Formula, Symmetry, Case, Method, Calculated band gap [eV], experiment
Ga3P2Sb, Imm2, -, HSE03, 1.3, "Ga3P2Sb (alloy, F-43m): band gap = 1.7 eV (film, spectroscopic ellipsometry)"
PbBrI, P2_1/m, "biaxial ε_∥ = +1%, (100) plane", hybrid DFT (HSE06), 3.2, -
MgZn2S2Se, Imm2, same cell size and shape as CdZn2S2Se, M11, 7.9, -
In2MnZnF6, Fm-3m, -, hybrid DFT (HSE06), 3.8, -